orthorhombic C4Si3Ti (space group No. 38), under uniaxial strain of +1.5% in the [010] direction | GFN1-xTB (tight binding) | computed bandgap energy 0.96 eV
tetragonal Ag2HfZr (space group No. 99) | DFT-LDA | formation energy from the elements -0.17 eV atom⁻¹
orthorhombic Cu2S3Si (space group No. 36) | MGGAC | computed minimum direct energy gap 1.962 eV; vs experiment: Cu2S3Si (Cc): band gap = 2.56 eV (powder)
MgCu2Ga (space group P4/mmm) | SOGGA | volume 13.7 Å³ per atom